First-principles data

Compound, Symmetry, System, Method, Remark, Result, measured
Hf2Zr2C3, "C2/c, No. 15", (110) surface, r²SCAN, -, surface energy γ 2.56 J/m², -
Ta4BTe8, "Pbam, No. 55", -, r²SCAN+rVV10, -, "Ep,mid/Ep,max of the three principal plasma energies 0.32; solar absorptivity of a planar surface 58 %; T_vis (daylight, 200 nm thick film) 0.00 %; plasmonic FOM (−Re ε/Im ε) at 555 nm 0.00; reflectivity R(λ = 555 nm) 39 %; reflectance contrast between polarisations at 555 nm 8 points", -
DyCo12B6, R-3m, -, r²SCAN+DMFT at 600 K with a fixed double counting, -, resistivity change with the assumed scattering rate scaled by 0.1 57 %, -
Hf3ZrO, C2/m, -, r²SCAN, -, E_form -1.18 eV/atom, -
beta-diplatinum silicide, -, -, r²SCAN, -, shear modulus G 33 GPa; Young modulus 95 GPa, -
CaCo2Ge2, I4/mmm, (001) surface, r²SCAN, -, electron work function 2.05 eV, -
Fe2Ni, "Cmcm, No. 63", (131) surface, r²SCAN, -, surface energy γ 2.23 J/m², -
Ca7Ge3N2, "Cmmm, No. 65", -, r²SCAN, -, mean atomic volume 22.2 A^3/atom, -
BaCu2S2, I41/amd, -, HSE, -, largest eigenvalue of the κl tensor at room temperature (HSE06 + BTE) 2.12 W/(m·K), -
ZrGeTe, "P4/nmm, No. 129", -, rev-vdW-DF2, -, E_form -0.83 eV/atom, -
Ca2CdP2, "Cmc21, No. 36", -, r²SCAN, -, net spin moment 0.00 μB per atom, -
Er2Mg2Rh, I4/mmm, -, r²SCAN, -, shear modulus G 24 GPa; Young modulus 64 GPa, -
trirutile Cr2WO6, -, -, r²SCAN, -, bulk elastic modulus 233 GPa, -
K3V3O8, P-3m1, -, "harmonic phonons (r²SCAN+U, with PBEsol+U's Born charges)", -, "r2SCAN+U frequency of the lowest zone-center optical mode (imaginary reported as negative) 61 cm⁻¹; r2SCAN+U maximum zone-center phonon frequency without the nonanalytic correction 967 cm⁻¹; lowest vibrational frequency among modes that double the unit cell (r2SCAN with Hubbard U, negative for an unstable mode) -19 cm⁻¹; wavenumber of the largest imaginary mode at the r²SCAN+U level (written as negative, 0 if absent) -19 cm⁻¹; highest r2SCAN+U phonon frequency 1005 cm⁻¹", -
MgZn2S3, "Cmc21, No. 36", -, r²SCAN, without LO-TO splitting, maximum zone-center phonon frequency (no LO-TO splitting) 355 cm⁻¹, -
Ag2CdGeS4, "I-4, No. 82", -, r²SCAN, -, bulk elastic modulus 60 GPa, -
Sc6TeSe5, "C2/m, No. 12", -, r²SCAN, -, shear modulus G 40 GPa; Young modulus 104 GPa, -
ScMn2Ga5, "I4/mmm, No. 139", (101) surface, r²SCAN, -, surface energy γ 1.21 J/m², -
rhombohedral aluminum carbide, -, (0001) surface, r²SCAN, -, valence band maximum below the vacuum level 4.13 eV, -
Sr3NbO6, "P21/c, No. 14", -, r²SCANh, -, computed lowest direct bandgap 0.35 eV; mass per unit volume 4.95 g/cm^3; E_hull (compound itself excluded from the hull) 113 meV per atom, -
K3AlO3, "C2/m, No. 12", -, r²SCAN, -, mass per unit volume 2.66 g/cm^3; E_hull (compound itself excluded from the hull) -20 meV per atom; E_coh 4.27 eV/atom, -
Ca5Sn3O, "I4/mcm, No. 140", -, "r²SCAN, with independent particles", -, optical constant k of the film at 248 nm 1.60; Re(ñ) of the film at 248 nm 1.48, -
Na2MgSnTe4, "I-42m, No. 121", -, r²SCAN+rVV10, -, net spin moment 0.00 μB per atom, -
PrGaTe2, "Pmc21, No. 26", (001) surface, r²SCAN+rVV10, -, surface energy γ 0.64 J/m², -
theta-alumina, -, -, r²SCAN, -, mass per unit volume 3.62 g/cm^3; E_hull (compound itself excluded from the hull) 21 meV per atom; E_coh 6.43 eV/atom, "density = 3600 kg/m³ (θ, approximate value); Al2O3 (phase not stated): cohesive energy = 6.39 eV per atom"
CaCuAl4, "Cmcm, No. 63", (150) surface, r²SCAN+rVV10, -, electron work function 3.95 eV, -
OsSbTe, "P21/c, No. 14", (11-1) surface, r²SCAN+rVV10, -, surface energy γ 1.48 J/m², -
copper zinc silicon sulfide (Cu2ZnSiS4), "Pmn21, No. 31", -, r²SCAN, -, "lattice thermal conductivity κa at room temperature from r2SCAN BTE calculations 7.86 W/(m·K); lattice thermal cond. κ_latt ∥ b (T = 300 K, r2SCAN, Boltzmann eq.) 6.63 W/(m·K); c-axis phonon thermal conductivity κph at room temperature (Boltzmann transport equation, r²SCAN meta-GGA) 8.64 W/(m·K); κ-weighted median phonon MFP (r2SCAN, BTE, 300 K) 204.9 nm; average lattice thermal conductivity κL at room temperature without isotope scattering (Boltzmann transport equation, r2SCAN) 7.77 W/(m·K); four-phonon scattering fraction for heat-carrying modes at room temperature from the Boltzmann transport equation with r2SCAN 12.3 %", -
Y2Ni4ZnSi3, "P-4m2, No. 115", -, r²SCAN, -, net spin moment 0.00 μB per atom, -
KNd(CO3)2, Pc, -, r²SCAN+rVV10, -, mean atomic volume 13.2 A^3/atom, -
Ba3Ga3TaSi2O14, P321, -, r²SCAN, -, mean atomic volume 14.3 A^3/atom, "volume = 14.17 Å³/atom (298 K, diffraction)"
TiSnO4, "Cmmm, No. 65", -, "r²SCAN with independent particles and HSE06's gap, at 589 nm", -, birefringence Δn at 589 nm for a photon energy below the direct gap 0.209; real part of the refractive index at 589 nm (provided the direct gap exceeds the photon energy) 2.23, -